## CoCuGe$_{2}$ (space group Pmn2$_{1}$, orthorhombic)
DFT-PBEsol results
a-axis length: 3.476 Å
b-axis length: 5.337 Å
length of lattice vector c: 5.808 Å
mass density: 8.252 g/cm^3
average nearest-neighbor distance: 2.344 Å
shortest Ge nearest-neighbour distance: 2.325 Å

## GeZrO4 (space group P4/nbm)
DFT-PBE results
atomic volume: 11 Å³/atom
experiment: GeZrO4 (I41/a): volume 10.41 Å³/atom (diffraction)